Computed values

PBE gives Hf₃Ti₃CN₅ in P2/m a density of states N(E) averaged over approximately E_F ± 0.4 eV of 0.390 states/eV per atom.
PBE gives Cu3Au-type Pt₃Mn (ferromagnetic (110) planes stacked antiferromagnetically) a density of states N(E) averaged over approximately E_F ± 0.4 eV of 0.847 states/eV per atom, a largest on-site spin moment of 3.789 μ_B and an E − E_FM (FM-initialized reference) of 19.73 meV per Mn atom. When Pt3Mn (Pm-3m) is measured, the ordered moment is 3.6 μB (for Mn, 77 K, neutron diffraction with magnetization).